Simulation summary

At the Boltzmann equation in r2SCAN level, CdRb2O2 [No. 60] (temperature: 300) shows an average κL at 300 K (BTE, r2SCAN) of 1.23 W/m-K, a 300 K lattice thermal conductivity (LTC) in the lowest-κ direction from r2SCAN Boltzmann transport calculations of 0.97 W/m-K, a κL,max/κL,min at 300 K (r2SCAN, BTE) of 1.65, a mean relative phonon linewidth at 300 K (r2SCAN) of 5.3 % and a r2SCAN coherence fraction κC/(κP + κC) at 300 K of 20 %. According to Boltzmann equation in r2SCAN, Al2BaGe2O8 [No. 163] (temperature: 300) has an average κL at 300 K (BTE, r2SCAN) of 3.70 W/m-K, a smallest principal value of the lattice thermal conductivity tensor at 300 K calculated with the r²SCAN functional of 1.75 W/m-K, a r2SCAN anisotropy ratio (max/min) of the lattice thermal conductivity κL at 300 K of 2.7, a mean relative phonon linewidth at 300 K (r2SCAN) of 2.1 % and a proportion of κL due to wave-like phonon tunnelling at 300 K (Boltzmann equation, r2SCAN) of 9 %. At the Boltzmann equation in r2SCAN+rVV10 level, PtTmOS2Cl [No. 164] (temperature: 300) shows an average κL at 300 K (BTE, r2SCAN) of 42.09 W/m-K, a 300 K lattice thermal conductivity (LTC) in the lowest-κ direction from r2SCAN Boltzmann transport calculations of 0.53 W/m-K, a ratio of the largest to the smallest principal lattice thermal conductivity at 300 K in r2SCAN with van der Waals interactions of 118.1, an average frequency-normalised phonon broadening at 300 K from r2SCAN including dispersion interactions of 0.5 % and a proportion of κL due to wave-like phonon tunnelling at 300 K (Boltzmann equation, r2SCAN) of 0.0 %. At the Boltzmann equation in r2SCAN+D4 level, HfTeSe [No. 156] (temperature: 300) shows an average κL at 300 K (BTE, r2SCAN) of 6.42 W/m-K. At the Boltzmann equation in r2SCAN level, HfCuTlS3 [No. 63] shows an average κL at 300 K (BTE, r2SCAN) of 1.57 W/m-K. According to Boltzmann equation in r2SCAN+rVV10, Ca3As2P [P-62m] has an average κL at 300 K (BTE, r2SCAN) of 4.74 W/m-K. At the Boltzmann equation in r2SCAN level, pyrite platinum diphosphide (temperature: 300, grain: 20) shows an average κL at 300 K (BTE, r2SCAN) of 65.01 W/m-K, a 300 K lattice thermal conductivity (LTC) in the lowest-κ direction from r2SCAN Boltzmann transport calculations of 65.01 W/m-K, a κL,max/κL,min at 300 K (r2SCAN, BTE) of 1.00, an average phonon broadening relative to mode frequency at 300 K from the BTE with the r2SCAN functional of 0.1 %, a proportion of κL due to wave-like phonon tunnelling at 300 K (Boltzmann equation, r2SCAN) of 0.0 % and a r2SCAN κph at 300 K for a crystallite size of 20 nm of 7.7 W/m-K. As measured, it has a thermal conductivity of 0.26 W/(cm K) (polycrystal, 300 K, hot-pressed). According to Boltzmann equation in r2SCAN+rVV10, AgNa2Sb [No. 63] has an average κL at 300 K (BTE, r2SCAN) of 1.41 W/m-K. At the Boltzmann equation in r2SCAN level, Sm2O2Se [No. 164] (temperature: 300) shows an average κL at 300 K (BTE, r2SCAN) of 13.49 W/m-K, a smallest principal value of the lattice thermal conductivity tensor at 300 K calculated with the r²SCAN functional of 9.80 W/m-K, a r2SCAN anisotropy ratio (max/min) of the lattice thermal conductivity κL at 300 K of 1.6, a mean relative phonon linewidth at 300 K (r2SCAN) of 1.2 % and a proportion of κL due to wave-like phonon tunnelling at 300 K (Boltzmann equation, r2SCAN) of 1 %. At the Boltzmann equation in r2SCAN level, RbAgO [I4/mmm] (temperature: 300) shows an average κL at 300 K (BTE, r2SCAN) of 1.88 W/m-K. According to Boltzmann equation in r2SCAN, layered perovskite TiYNaO4 [No. 113] (temperature: 300) has an average κL at 300 K (BTE, r2SCAN) of 2.47 W/m-K, a smallest principal value of the lattice thermal conductivity tensor at 300 K calculated with the r²SCAN functional of 1.52 W/m-K, a r2SCAN anisotropy ratio (max/min) of the lattice thermal conductivity κL at 300 K of 1.9, a mean relative phonon linewidth at 300 K (r2SCAN) of 5.3 % and a proportion of κL due to wave-like phonon tunnelling at 300 K (Boltzmann equation, r2SCAN) of 32 %. At the Boltzmann equation in r2SCAN+D4 level, HfSeS [No. 156] (temperature: 300) shows an average κL at 300 K (BTE, r2SCAN) of 10.21 W/m-K. According to Boltzmann equation in r2SCAN, Pt3Zn2O8 [No. 10] (temperature: 300) has an average κL at 300 K (BTE, r2SCAN) of 24.69 W/m-K and a proportion of κL due to wave-like phonon tunnelling at 300 K (Boltzmann equation, r2SCAN) of 1 %. At the Boltzmann equation in r2SCAN level, antimony pentoxide [No. 15] shows an average κL at 300 K (BTE, r2SCAN) of 16.80 W/m-K. At the Boltzmann equation in r2SCAN level, HfZrN2Se [P-3m1] (temperature: 300) shows an average κL at 300 K (BTE, r2SCAN) of 14.06 W/m-K, a smallest principal value of the lattice thermal conductivity tensor at 300 K calculated with the r²SCAN functional of 5.69 W/m-K, a r2SCAN anisotropy ratio (max/min) of the lattice thermal conductivity κL at 300 K of 3.2, a mean relative phonon linewidth at 300 K (r2SCAN) of 0.7 % and a proportion of κL due to wave-like phonon tunnelling at 300 K (Boltzmann equation, r2SCAN) of 1 %. According to Boltzmann equation in r2SCAN, Mg4HgO5 [R-3m] (temperature: 300) has an average κL at 300 K (BTE, r2SCAN) of 16.09 W/m-K, a smallest principal value of the lattice thermal conductivity tensor at 300 K calculated with the r²SCAN functional of 6.76 W/m-K, a r2SCAN anisotropy ratio (max/min) of the lattice thermal conductivity κL at 300 K of 3.1, a mean relative phonon linewidth at 300 K (r2SCAN) of 1.1 % and a proportion of κL due to wave-like phonon tunnelling at 300 K (Boltzmann equation, r2SCAN) of 3 %. According to Boltzmann equation in r2SCAN, alpha-aluminum fluoride (temperature: 300) has an average κL at 300 K (BTE, r2SCAN) of 20.75 W/m-K. When AlF3 (phase not stated) is measured, the thermal conductivity is 0.31 W/(m K) (cross-plane, 0.194-0.544 um film on sapphire). According to Boltzmann equation in r2SCAN+rVV10, URh2O6 [No. 162] (temperature: 300) has an average κL at 300 K (BTE, r2SCAN) of 29.95 W/m-K. At the Boltzmann equation in r2SCAN level, PdF4 [Fdd2] shows an average κL at 300 K (BTE, r2SCAN) of 3.95 W/m-K. According to Boltzmann equation in r2SCAN, Zn4CsAs3 [No. 123] (temperature: 300) has an average κL at 300 K (BTE, r2SCAN) of 1.52 W/m-K, a 300 K lattice thermal conductivity (LTC) in the lowest-κ direction from r2SCAN Boltzmann transport calculations of 0.60 W/m-K and a κL,max/κL,min at 300 K (r2SCAN, BTE) of 3.28. At the Boltzmann equation in r2SCAN level, VCu2LiS4 [No. 111] (temperature: 300) shows an average κL at 300 K (BTE, r2SCAN) of 5.73 W/m-K, an average phonon broadening relative to mode frequency at 300 K from the BTE with the r2SCAN functional of 2.4 % and a proportion of κL due to wave-like phonon tunnelling at 300 K (Boltzmann equation, r2SCAN) of 3 %. At the Boltzmann equation in r2SCAN level, Cu2SrO4 [No. 69] (temperature: 300) shows an average κL at 300 K (BTE, r2SCAN) of 13.14 W/m-K, a smallest principal value of the lattice thermal conductivity tensor at 300 K calculated with the r²SCAN functional of 4.67 W/m-K, a r2SCAN anisotropy ratio (max/min) of the lattice thermal conductivity κL at 300 K of 6.2, a mean relative phonon linewidth at 300 K (r2SCAN) of 1.7 % and a proportion of κL due to wave-like phonon tunnelling at 300 K (Boltzmann equation, r2SCAN) of 3 %. At the Boltzmann equation in r2SCAN level, RhBO3 [No. 167] (temperature: 300, grain: 20) shows an average κL at 300 K (BTE, r2SCAN) of 63.14 W/m-K, a 300 K lattice thermal conductivity (LTC) in the lowest-κ direction from r2SCAN Boltzmann transport calculations of 58.22 W/m-K, a κL,max/κL,min at 300 K (r2SCAN, BTE) of 1.13, an average phonon broadening relative to mode frequency at 300 K from the BTE with the r2SCAN functional of 0.6 %, a proportion of κL due to wave-like phonon tunnelling at 300 K (Boltzmann equation, r2SCAN) of 1 % and a r2SCAN κph at 300 K for a crystallite size of 20 nm of 11.7 W/m-K. According to Boltzmann equation in r2SCAN, ordered LaGa0.5Al0.5O3 [No. 148] (temperature: 300, grain: 20) has an average κL at 300 K (BTE, r2SCAN) of 4.75 W/m-K, a 300 K lattice thermal conductivity (LTC) in the lowest-κ direction from r2SCAN Boltzmann transport calculations of 4.38 W/m-K, a κL,max/κL,min at 300 K (r2SCAN, BTE) of 1.25, an average phonon broadening relative to mode frequency at 300 K from the BTE with the r2SCAN functional of 2.7 %, a proportion of κL due to wave-like phonon tunnelling at 300 K (Boltzmann equation, r2SCAN) of 11 % and a r2SCAN κph at 300 K for a crystallite size of 20 nm of 3.2 W/m-K. According to Boltzmann equation in r2SCAN, Ce2SbON [P42/mmc] (temperature: 300) has an average κL at 300 K (BTE, r2SCAN) of 7.75 W/m-K. At the Boltzmann equation in r2SCAN+D4 level, LaBiOSe2 [P4/nmm] shows an average κL at 300 K (BTE, r2SCAN) of 2.56 W/m-K. At the Boltzmann equation in r2SCAN+U level, O3-NaCoO2 [R-3m] shows an average κL at 300 K (BTE, r2SCAN) of 40.67 W/m-K. Measurements on it find a thermal conductivity of 37 W/(m K) (in the basal plane, 300 K). According to Boltzmann equation in r2SCAN+rVV10, HfPdS4 [No. 164] (temperature: 300) has an average κL at 300 K (BTE, r2SCAN) of 34.56 W/m-K, a 300 K lattice thermal conductivity (LTC) in the lowest-κ direction from r2SCAN Boltzmann transport calculations of 1.36 W/m-K, a ratio of the largest to the smallest principal lattice thermal conductivity at 300 K in r2SCAN with van der Waals interactions of 37.5, an average frequency-normalised phonon broadening at 300 K from r2SCAN including dispersion interactions of 1.4 % and a proportion of κL due to wave-like phonon tunnelling at 300 K (Boltzmann equation, r2SCAN) of 0.0 %. At the Boltzmann equation in r2SCAN level, PbAlO4B [No. 62] (temperature: 300) shows an average κL at 300 K (BTE, r2SCAN) of 4.84 W/m-K, a smallest principal value of the lattice thermal conductivity tensor at 300 K calculated with the r²SCAN functional of 3.98 W/m-K, a r2SCAN anisotropy ratio (max/min) of the lattice thermal conductivity κL at 300 K of 1.5, a mean relative phonon linewidth at 300 K (r2SCAN) of 1.8 % and a proportion of κL due to wave-like phonon tunnelling at 300 K (Boltzmann equation, r2SCAN) of 10 %. According to Boltzmann equation in r2SCAN+rVV10, rubidium hexaiodoplatinate [No. 87] (temperature: 300) has an average κL at 300 K (BTE, r2SCAN) of 0.25 W/m-K. According to Boltzmann equation in r2SCAN, ReLiN2 [No. 160] (temperature: 300) has an average κL at 300 K (BTE, r2SCAN) of 61.91 W/m-K. According to Boltzmann equation in r2SCAN, BeZnGeO4 [No. 62] (temperature: 300) has an average κL at 300 K (BTE, r2SCAN) of 7.27 W/m-K, a mean relative phonon linewidth at 300 K (r2SCAN) of 1.8 % and a proportion of κL due to wave-like phonon tunnelling at 300 K (Boltzmann equation, r2SCAN) of 6 %.